formula; space group; theory; result; measured
C3 Hf3 N2 Nb2; I4/mmm; SevenNet-0 (machine-learned potential); "second-order elastic constant C44 99.44 GPa; isotropic Poisson ratio (VRH) 0.289; vL (polycrystal) 6.382 km/s; aggregate shear-wave velocity VS 3.476 km/s; θD^el 507.3 K"; -
C15 UIr2; -; PBEsol+D3(BJ); "second-order elastic constant C44 135.0 GPa; max. atomic spin moment ms 0.965 μB; isotropic Poisson ratio (VRH) 0.318; vL (polycrystal) 4.573 km/s; aggregate shear-wave velocity VS 2.361 km/s; θD^el 308.4 K"; Debye temperature = 227 K (polycrystal, calorimetric, T^3 term of the specific heat)